- Ag₆Si₂O₇ (#13): SevenNet-0 (machine-learned potential) V/N 14 Å³/atom; vs lab value: volume = 13.57 Å³/atom (diffraction)
- LaPdAs (#187): AM05 (remark: without LO-TO splitting) highest optical phonon frequency at Γ 219 cm⁻¹
- BaPb₂Te₃ (#164): vdW-DF2 conduction-band effective mass 0.19 m0
- ScCu₂Co (#123): SevenNet-l3i5 (machine-learned potential) E_f -0.1 eV atom⁻¹
- MnFe₂Al₄ (#166): LDA D(E) averaged from about 0.2 eV below to about 0.2 eV above E_F 0.598 states/eV per atom, spin polarisation near the Fermi level -17.89 %, highest spin magnetic moment among all atomic sites 2.728 μB, magnetocrystalline anisotropy K per atom (K > 0 for an easy axis) 0.047 meV/atom, magnetocrystalline anisotropy energy per unit volume (positive values favor an easy axis) 0.569 MJ/m³, orbital magnetic moment of the most magnetic element 0.020 μB
- Nb₂As₂P (#8): PBEsol V/N 18 Å³/atom
- wurtz-stannite Ag₂HgGeS₄: PBEsol E_f -0.3 eV atom⁻¹
- Zr₂₇O₄₉ (#156): r²SCAN calculated minimum direct band gap 0.428 eV
- AlHf₂NbO₈ (#119): DD-RSH-CAM strong-absorption edge at α = 10 × 10⁴ cm⁻¹ 6.731 eV, reflectivity at 589 nm 10.25 %, real refractive index (589 nm) 1.942, k at 589 nm 0.000, real refractive index (193 nm) 2.389, k at 193 nm 0.073
- Zr2CoRuSi2 (C2/m): HISS Debye temperature from elastic constants 545.4 K
- ScVIr₆ (#123): PET-OMat-S (machine-learned potential) polycrystalline shear modulus in the Voigt-Reuss-Hill approximation 154.0 GPa, Young's modulus E in the Hill approximation 386.7 GPa, elastic modulus C11 467.0 GPa, elastic modulus C12 108.8 GPa, elastic modulus C13 204.6 GPa, elastic modulus C33 406.6 GPa
- Mn₂Pd₁₂BiSb (#139), FM spin arrangement: revTPSS net magnetization 0.6 μB/atom
- WMo₂ (#2), pressure: 5 GPa: r²SCAN largest Mo–ligand distance in the first coordination shell 2.726 Å, volume change -1.654 %
- La₂Ti₂SiO₉ (#12): SevenNet-l3i5+D3(BJ) (machine-learned potential) E_f -3.3 eV atom⁻¹
- Ca₂LaBiO₆ (#148): MACE-MPA-0+D3(BJ) (machine-learned potential) (remark: without LO-TO splitting) highest optical phonon frequency at Γ 619 cm⁻¹
- RuTeCl (#2), 62% unlike-species pairs, P1̄ ordering: r²SCAN+rVV10 (remark: doubtful: the gap is so narrow that the bands may be inverted) conduction-band effective mass 2.90 m0
- CoPt₆In (#123): r²SCAN (remark: not the ground state) D(E) averaged from about 0.2 eV below to about 0.2 eV above E_F 0.769 states/eV per atom, spin polarisation near the Fermi level 4.58 %, highest spin magnetic moment among all atomic sites 2.355 μB
- YTlSeTe (#187): PET-OMat-S (machine-learned potential) (remark: without LO-TO splitting) highest optical phonon frequency at Γ 202 cm⁻¹
- C5H5BO4 (P21/c), -2.4% biaxial strain in the (001) plane: r²SCAN+D3(BJ)-ATM V/N 9 Å³/atom; vs lab value: unstrained C5H5BO4 (P21/c): volume = 10.04 Å³/atom (100 K, diffraction)
- RuCuZn₂ (#123): PET-OMAD-S (machine-learned potential) E_f -0.1 eV atom⁻¹
- Sn₃Pb₃C₄Ge₂ (#25), uniaxial strain ε = -2% along [100]: WC D(E) averaged from about 0.4 eV below to about 0.4 eV above E_F 0.161 states/eV per atom
- MgLaYAl (P-43m): HSE06 (remark: doubtful: it includes the strain energy of another functional's geometry) energy per atom referenced to the F4̄3m atomic arrangement 19.11 meV/atom
- ordered Mg₀.₅Hg₀.₂₅Zn₀.₂₅S (#8), +1.5% biaxial strain parallel to (010): r²SCAN strong-absorption edge at α = 10 × 10⁴ cm⁻¹ 2.931 eV, reflectivity at 589 nm 19.31 %, real refractive index (589 nm) 2.557, k at 589 nm 0.153, real refractive index (193 nm) 2.497, k at 193 nm 1.539
- ordered LaP₀.₂Sb₀.₈ (#139): PET-OMat-S (machine-learned potential) (remark: without LO-TO splitting) highest optical phonon frequency at Γ 225 cm⁻¹
- Ga₂Al₄Sb₅P (#156): MS1 strong-absorption edge at α = 10 × 10⁴ cm⁻¹ 2.314 eV, reflectivity at 589 nm 35.70 %, real refractive index (589 nm) 3.941, k at 589 nm 0.319, real refractive index (193 nm) 0.908, k at 193 nm 2.350
- TaP (Fm-3m): optB88-vdW V/N 16 Å³/atom
- Sc₂ZnSb₄ (#115), -1.6% biaxial strain parallel to (001): r²SCAN lattice strain perpendicular to the (001) planes 2.223 %
- Mn3Co4Ni5 (Pmm2): PET-OMat-S (machine-learned potential) K_0 143 GPa
- MoCoCu2 (P4/mmm), on the lattice of MoCoNi2: r²SCAN net magnetization 0.7 μB/atom
- WCu3 (I4/mmm): r²SCAN V/N 13 Å³/atom
- BaLuAgS₂Te (#63): r²SCAN E_f -1.6 eV atom⁻¹
- PuRh3 (Pm-3m), +1% biaxial strain in the (110) plane: LAK D(E) averaged from about 0.2 eV below to about 0.2 eV above E_F 4.162 states/eV per atom, average Fermi velocity 1.076 10⁵ m/s